DFT results

## scheelite-type LiBiF4
G0W0 with the Bethe-Salpeter equation (from r2SCAN) results
remark: estimated for the indirect exciton, with the direct one at 6.78 eV
calculated optical bandgap at the G0W0/BSE level: 6.53 eV

## Na2 S1 Se2 Ti1 in Imm2
G0W0 with the Bethe-Salpeter equation (from r2SCAN) results
remark: estimated for the indirect exciton, with the direct one at 2.08 eV
calculated optical bandgap at the G0W0/BSE level: 1.98 eV

## alpha-TeO2
G0W0 with the Bethe-Salpeter equation (from r2SCAN) results
calculated optical bandgap at the G0W0/BSE level: 4.11 eV
lowest direct exciton energy (G0W0+BSE): 4.18 eV
calculated exciton binding energy included in the optical gap: 0.48 eV
experimental value: band gap = 3.69 eV (powder, 295 K, diffuse reflectance)

## F5 H1 Li1 P1 in P1
G0W0 with the Bethe-Salpeter equation (from r2SCAN) results
calculated optical bandgap at the G0W0/BSE level: 10.38 eV
lowest direct exciton energy (G0W0+BSE): 10.40 eV
calculated exciton binding energy included in the optical gap: 2.88 eV

## magnesium palladium fluoride (MgPdF6) in R-3
G0W0 with the Bethe-Salpeter equation (from r2SCAN) results
calculated optical bandgap at the G0W0/BSE level: 2.19 eV
lowest direct exciton energy (G0W0+BSE): 2.19 eV
calculated exciton binding energy included in the optical gap: 3.50 eV

## KPHF5 in P4/nmm
G0W0 with the Bethe-Salpeter equation (from r2SCAN) results
calculated optical bandgap at the G0W0/BSE level: 10.18 eV
lowest direct exciton energy (G0W0+BSE): 10.22 eV
calculated exciton binding energy included in the optical gap: 2.44 eV

## rubidium niobium oxide (RbNbO3) in R3m
G0W0 with the Bethe-Salpeter equation (from r2SCAN) results
remark: estimated for the indirect exciton, with the direct one at 4.44 eV
calculated optical bandgap at the G0W0/BSE level: 3.60 eV

## cesium bismuth molybdenum oxide (CsBiMo2O8) in P-3m1
G0W0 with the Bethe-Salpeter equation (from r2SCAN) results
calculated optical bandgap at the G0W0/BSE level: 4.30 eV
lowest direct exciton energy (G0W0+BSE): 4.36 eV
calculated exciton binding energy included in the optical gap: 1.37 eV

## Sb2O2(SO4) in C2
G0W0 with the Bethe-Salpeter equation (from r2SCAN) results
remark: estimated for the indirect exciton, with the direct one at 5.55 eV
calculated optical bandgap at the G0W0/BSE level: 5.15 eV

## Zn2SbBF4 in P212121
G0W0 with the Bethe-Salpeter equation (from r2SCAN) results
remark: estimated for the indirect exciton, with the direct one at 3.91 eV
calculated optical bandgap at the G0W0/BSE level: 3.77 eV

## cesium selenide (Cs2Se3) in Cmc2_1
G0W0 with the Bethe-Salpeter equation (from r2SCAN) results
calculated optical bandgap at the G0W0/BSE level: 1.78 eV
lowest direct exciton energy (G0W0+BSE): 1.84 eV
calculated exciton binding energy included in the optical gap: 0.50 eV

## Zn14As2S17 in Cm
G0W0 with the Wannier-Mott model (from r2SCAN) results
remark: with the binding by the Wannier-Mott model
calculated optical bandgap at the G0W0/BSE level: 2.26 eV